Simulation summary

Bi$_{25}$O$_{38}$ (P1) was studied in r2SCAN, where its average volume per atom equals 17.4 Å3/atom.
Within r2SCAN+rVV10, TeSe$_{4}$ (Cc) is found to have an average volume per atom of 32.3 Å3/atom.
KCu$_{15}$Al$_{16}$Se$_{24}$S$_{8}$ (P1) was studied in B3LYP, where its average volume per atom equals 22.5 Å3/atom.
B35 CoSn was studied in PBEsol, where its average volume per atom equals 16.4 Å3/atom.
Within r2SCAN, Ti$_{8}$ON$_{3}$ (R-3m) (no spin) is found to have an average volume per atom of 12.4 Å3/atom.
Ba$_{2}$Mg$_{12}$Zn$_{7}$ (P-6) was studied in r2SCAN, where its average volume per atom equals 22.7 Å3/atom.
La$_{3}$AgSn$_{3}$ (C2/m) was studied in r2SCAN, where its average volume per atom equals 29.8 Å3/atom.
Nb$_{3}$AlC (Cmcm) was studied in r2SCAN, where its average volume per atom equals 15.1 Å3/atom.
In the lab, BaZnO2 (P3121) shows a volume of 17.00 Å³/atom (diffraction). BaZnO2 (Cmcm) was studied in r2SCAN, where its average volume per atom equals 15.5 Å3/atom.
Measurements on Ga(NO2)(NO3)4 (C2) find a volume of 12.78 Å³/atom (173 K, diffraction). Within r2SCAN+rVV10, Ga(NO$_{2}$)(NO$_{3}$)$_{4}$ (I-4) is found to have an average volume per atom of 12.0 Å3/atom.
Within r2SCAN, KPd$_{4}$Sn$_{2}$ (I4/mcm) is found to have an average volume per atom of 20.4 Å3/atom.
Hg8Cd3OsTe8S4 (Cm) was studied in r2SCAN+rVV10, where its average volume per atom equals 30.4 Å3/atom.
RhPd5 (P4/mmm) was studied in r2SCAN+rVV10, where its average volume per atom equals 14.6 Å3/atom.
MgSnN2 (R-3m) was studied in r2SCAN+rVV10, where its average volume per atom equals 11.1 Å3/atom.
Within r2SCAN, FeNiCuGe$_{2}$ (P3m1) is found to have an average volume per atom of 13.6 Å3/atom.
Within LDA, ZrNb$_{5}$C$_{6}$ (C2/m) is found to have an average volume per atom of 11.1 Å3/atom.
Within r2SCAN, Y3Cu11 (Immm) is found to have an average volume per atom of 15.4 Å3/atom.
Ca$_{16}$IrSi$_{7}$O$_{32}$ (Cm) was studied in r2SCAN, where its average volume per atom equals 13.9 Å3/atom.
CuZr$_{3}$(P$_{2}$O$_{7}$)$_{4}$ (P1) was studied in PBE0, where its average volume per atom equals 14.3 Å3/atom.
Within r2SCAN, NaTi$_{2}$SbO$_{6}$ (P4mm) is found to have an average volume per atom of 12.8 Å3/atom.
Within r2SCAN, Ca$_{3}$Ag$_{3}$GeP$_{2}$ (P-62m) is found to have an average volume per atom of 20.3 Å3/atom.
Within r2SCAN+rVV10, GaSiO$_{3}$ (P4$_{3}$2$_{1}$2) is found to have an average volume per atom of 15.0 Å3/atom.
Zr$_{4}$CN (I4$_{1}$md) was studied in r2SCAN, where its average volume per atom equals 16.7 Å3/atom.
Ga$_{3}$SeS$_{3}$ (I-43m) was studied in r2SCAN, where its average volume per atom equals 19.0 Å3/atom.
Within r2SCAN+rVV10, CeAuSb$_{2}$ (P4/nmm) is found to have an average volume per atom of 24.9 Å3/atom.
Cu2GaAlSe4 (I-4) was studied in HSE06, where its average volume per atom equals 22.1 Å3/atom.
SrV$_{8}$O$_{18}$ (P2/c) was studied in r2SCAN+U, where its average volume per atom equals 12.5 Å3/atom.
Within HSEsol, HfZn$_{8}$Si$_{7}$Sb$_{16}$ (I-4) is found to have an average volume per atom of 27.3 Å3/atom.
PbCu$_{2}$Te$_{3}$ (Imm2) was studied in r2SCANh, where its average volume per atom equals 29.6 Å3/atom.
Ba$_{4}$Cu$_{2}$Sc$_{2}$O$_{9}$ (Pmmm) was studied in r2SCAN, where its average volume per atom equals 15.9 Å3/atom.
Al$_{2}$GeTe (I-42d) was studied in r2SCAN, where its average volume per atom equals 26.7 Å3/atom.
Within r2SCAN+rVV10, In2ZrSe3 (P21/m) is found to have an average volume per atom of 27.2 Å3/atom.